[HISS] Zr2CuGe4 (zirconium copper germanide) in Cmcm, Al incorporated on the Ge sublattice (site 2 of 4), 12.5% Al doping: density of states within about 0.4 eV of the Fermi level = 0.260 states/eV per atom
[BEEF-vdW] LaCdIn2Al4 intermetallic in P4/mmm: density of states within about 0.4 eV of the Fermi level = 0.442 states/eV per atom
[r²SCAN] YNiO3 in Pnma: density of states within about 0.4 eV of the Fermi level = 0.124 states/eV per atom, spin polarisation near the Fermi level = 98.58 %, largest spin moment on one atom = 0.966 μB [lab value: YNiO3 (monoclinic distorted perovskite, insulating state, P21/c): ordered moment 1.4 μB (powder, for Ni)]
[HISS] Ta7Ir6 intermetallic in R-3m, Zr incorporated on the Ta sublattice (15-fold site), site fraction 1/28: density of states within about 0.4 eV of the Fermi level = 0.620 states/eV per atom
[optB88-vdW] fcc Fe in Fm-3m, Zn substituting for Fe, 1 in 27: density of states within about 0.4 eV of the Fermi level = 1.351 states/eV per atom, spin polarisation near the Fermi level = -40.31 %, net spin moment of the cell = 66.32 μB, largest spin moment on one atom = 2.575 μB
[PBEsol] Mg3Y3Cu2Ga intermetallic in P31m, neutral antisite Ga on the Y sublattice, 27-atom supercell: density of states within about 0.4 eV of the Fermi level = 0.671 states/eV per atom
[optB86b-vdW] HfTaS2TeSe, two-dimensional crystal: density of states within about 0.4 eV of the Fermi level = 0.405 states/eV per atom
[rev-vdW-DF2] GeSbTe3 in Cm: density of states within about 0.4 eV of the Fermi level = 0.531 states/eV per atom
[r²SCAN+D3(BJ)] KRuOCl4 in C2/m: density of states within about 0.4 eV of the Fermi level = 0.514 states/eV per atom, spin polarisation near the Fermi level = -43.02 %, largest spin moment on one atom = 0.589 μB
[LDA] Y3NiIn2Ga3 in P31m: density of states within about 0.4 eV of the Fermi level = 0.428 states/eV per atom
[PBEsol] AgNiTe2 in R-3m, Pb substituting for Ag, 1 in 7: density of states within about 0.4 eV of the Fermi level = 0.570 states/eV per atom
[optB88-vdW] NbWS2Se2 in Cm: density of states within about 0.4 eV of the Fermi level = 0.448 states/eV per atom
[mBEEF] K3ScTa2O9 (potassium scandium tantalum oxide) in P-3m1, W incorporated on the Ta sublattice, 16.7% W doping: density of states within about 0.4 eV of the Fermi level = 0.520 states/eV per atom
[LDA] Ag2SnSbTe4 in P2/m, neutral Sn-on-Sb antisite, 32-atom cell: density of states within about 0.4 eV of the Fermi level = 0.359 states/eV per atom
[HISS] Au9CuAg2 intermetallic in Cmmm: density of states within about 0.4 eV of the Fermi level = 0.215 states/eV per atom, energy of mixing from Au3Cu and Au3Ag in the P4/mmm structure = 12.63 meV/atom
[HSE06] Ta2WGe3Si3 in C2, neutral Ta-site vacancy, 27-atom supercell: density of states within about 0.4 eV of the Fermi level = 0.233 states/eV per atom
[HSE06] TiCrC in R3m, neutral Cr vacancy, 36-atom cell: density of states within about 0.4 eV of the Fermi level = 0.499 states/eV per atom
[AM05] Sr3MgAl8 in R3m, Tl substituting for Al (site 2 of 4), 1 in 32: density of states within about 0.4 eV of the Fermi level = 0.553 states/eV per atom
[r²SCAN] RuCoCu2Al4 intermetallic in P4mm: density of states within about 0.4 eV of the Fermi level = 0.271 states/eV per atom, spin polarisation near the Fermi level = 3.55 %, largest spin moment on one atom = 0.688 μB
[HISS] MoReSe4 (molybdenum rhenium selenide) in Pmmn: density of states within about 0.4 eV of the Fermi level = 0.317 states/eV per atom
[HSE06] PdAu2In intermetallic in P4/mmm, neutral In-site vacancy, 32-atom supercell: density of states within about 0.4 eV of the Fermi level = 0.302 states/eV per atom
[PBEsol] La3Pd2Si2N3 in I4/mmm, Ga incorporated on the Si sublattice, site fraction 1/10: density of states within about 0.4 eV of the Fermi level = 0.334 states/eV per atom
[r²SCAN+D3(BJ)] 1T-TiTe2 in P-3m1, Ta incorporated on the Ti sublattice, site fraction 1/9: density of states within about 0.4 eV of the Fermi level = 0.479 states/eV per atom
[HSE12s] GdAgCu4 intermetallic in F-43m, neutral antisite Ag on the Cu sublattice, 24-atom supercell: density of states within about 0.4 eV of the Fermi level = 0.359 states/eV per atom, spin polarisation near the Fermi level = -14.66 %, net spin moment of the cell = 29.83 μB, largest spin moment on one atom = 7.158 μB